DFT results

1. Bi<sub>2</sub>Se<sub>2</sub>Te, 2D slab, parallel-stacked bilayer, Se on top of Te: PBE0@PBE E<sub>vac</sub> − E<sub>VBM</sub> 6.06 eV
2. TiVMo [Imma]: DFT-PBE (remark: doubtful: it includes the strain energy of another functional's geometry) E<sub>f</sub> 0.25 eV per atom
3. HfSSe, 2D slab, 2L, parallel orientation, S eclipsing S: DFT (LDA) (remark: doubtful) E<sub>vac</sub> − E<sub>VBM</sub> 5.82 eV
4. ZrWSSe<sub>3</sub> [P-3m1], m/n superlattice, m = 2, n = 2: rVV10 E<sub>f</sub> -0.85 eV per atom
5. Ga2TeSe, sheet, two layers, parallel, Se over Te: PBE+D3(BJ) a-axis length 3.929 Å, average nearest-neighbor distance 2.518 Å, thickness d from the bottommost to the topmost atom 13.76 Å, center-to-center interlayer distance 8.836 Å
6. SnSb<sub>2</sub>Te<sub>4</sub>, 2D slab, 180°-twisted bilayer with Te directly above non-interfacial Te: rVV10 a-axis length 4.410 Å, average nearest-neighbor distance 3.115 Å, thickness d from the bottommost to the topmost atom 25.51 Å, center-to-center interlayer distance 14.23 Å
7. Ti2CoRuPt2Cu2 [Pmmm], 2 + 2 superlattice: DFT-PBEsol average distance d<sub>avg</sub> from Ru to the 12 nearest atoms 2.680 Å
8. TiSnSi<sub>2</sub>Ge<sub>4</sub> [P222<sub>1</sub>], m/n superlattice, m = 2, n = 2: DFT-PBE cell volume per atom 24.5 Å^3/atom
9. MnFeS<sub>2</sub>O<sub>8</sub> [C2/m], m/n superlattice, m = 1, n = 1: LAK net magnetization 0.75 μB/atom
10. Pd<sub>2</sub>GeSi [Pmc2<sub>1</sub>]: PET-MAD-S 1.6 (machine-learned potential) bulk modulus K 133 GPa
11. Mg<sub>2</sub>Zn<sub>2</sub>S<sub>3</sub>Se [Cm], m/n superlattice, m = 4, n = 4: MACE-MPA-0+D3(BJ) (machine-learned potential) cell volume per atom 21.8 Å^3/atom
12. VPO<sub>3</sub>, 2D slab, 2L, θ = 0°, O aligned over a deeper O atom: PBE+D3(BJ) (remark: doubtful: the run may have ended in a false, metastable or unconverged electronic or spin state) workfunction 4.53 eV
13. LiAgTa2O6 [R32], 1 + 1 superlattice: MACE-MPA-0 (machine-learned potential) polycrystalline shear modulus in the Voigt-Reuss-Hill approximation 80.60 GPa, polycrystalline Young's modulus (Hill) 206.7 GPa, maximum zone-centre phonon frequency ω<sub>max</sub> of the modelled cell 891.5 cm^-1, Hill-averaged Poisson ratio 0.282, speed of sound (longitudinal, polycrystalline) 5.738 km s⁻¹, S-wave velocity of the polycrystalline material 3.163 km s⁻¹
14. Co3SiGe [P-6m2], 3 + 3 superlattice: PET-OMat-S (machine-learned potential) cell volume per atom 12.5 Å^3/atom
15. CdI<sub>2</sub>, 2D slab, parallel-stacked bilayer, I on top of Cd: HSE06@PBE E<sub>vac</sub> − E<sub>CBM</sub> 3.78 eV
16. PtPdSe<sub>4</sub> [P2/m]: rSCAN calculated band gap 0.00 eV
17. PtSeTe, 2D slab, bilayer, one layer rotated by 180°, Te directly above Se: HSEsol calculated min. direct gap 0.959 eV
18. Ti<sub>2</sub>TaNbRu<sub>4</sub> [P4/mmm]: DFT-PBEsol (remark: doubtful) mean density of states in a window of roughly ±0.4 eV centred on E<sub>F</sub> 0.804 states/eV per atom
19. Ti<sub>2</sub>PdZn [P4/mmm]: MACE-MPA-0 (machine-learned potential) E<sub>f</sub> -0.34 eV per atom
20. Y<sub>3</sub>GaC [Pm-3m]: SevenNet-l3i5 (machine-learned potential) E<sub>f</sub> -0.52 eV per atom
21. BiSbSe<sub>2</sub>Te, 2D slab, bilayer, one layer rotated by 180°, Se directly above Sb: PBE+D3(BJ) interlayer binding energy of the bilayer 0.388 J m⁻²
22. GaAlN<sub>2</sub> [P3m1]: GW (G0W0@PBE) calculated band gap 4.49 eV
23. Cs2LiBi [Cmcm]: DFT-PBE E<sub>f</sub> -0.43 eV per atom
24. WTe<sub>2</sub>, 2D slab: DFT-PBEsol calculated band gap 1.11 eV
25. B3 AlP: DFT (LDA) polycrystalline shear modulus in the Voigt-Reuss-Hill approximation 47.15 GPa, polycrystalline Young's modulus (Hill) 119.8 GPa, C<sub>11</sub> 129.7 GPa, C<sub>12</sub> 65.33 GPa, C<sub>44</sub> 60.90 GPa, Hill-averaged Poisson ratio 0.270
26. CdZnSSe [P3m1]: DFT (LDA) hole effective mass m<sub>h</sub>* harmonically averaged over directions 0.246 m_0
27. FeCoNi [I4mm]: DFT-r2SCAN net magnetization 1.76 μB/atom [measured: Fe0.3333Co0.3333Ni0.3333 (alloy, Fm-3m): saturation moment per atom 1.7 μB (5 K, SQUID magnetometry)]
28. Co<sub>2</sub>NiPtSi<sub>4</sub> [Pmm2], m/n superlattice, m = 2, n = 2: DFT-PBEsol calculated density 8.442 g/cc, average nearest-neighbor distance 2.333 Å, a-axis length 3.323 Å, lattice parameter b 11.88 Å, unit cell dimension c 4.822 Å, average distance d<sub>avg</sub> from Ni to the 6 nearest atoms 2.361 Å
29. BeBrCl [Pban], 2 + 2 superlattice: PBE+D3(BJ) calculated density 2.803 g/cc, average nearest-neighbor distance 2.094 Å, a-axis length 5.402 Å, lattice parameter b 10.21 Å, unit cell dimension c 10.69 Å, average distance d<sub>avg</sub> from Br to the 2 nearest atoms 2.188 Å
30. NbMoSe<sub>2</sub>S<sub>2</sub> [P3m1], m/n superlattice, m = 2, n = 2: PBE+D3(BJ) E<sub>f</sub> -0.91 eV per atom
31. InTe, 2D slab: HSE03 E<sub>vac</sub> − E<sub>VBM</sub> 5.78 eV
32. PtSSe, 2D slab, bilayer, one layer rotated by 180°, Se directly above Se: PBE+D3(BJ) a-axis length 3.628 Å, average nearest-neighbor distance 2.445 Å, thickness d from the bottommost to the topmost atom 7.763 Å, center-to-center interlayer distance 5.195 Å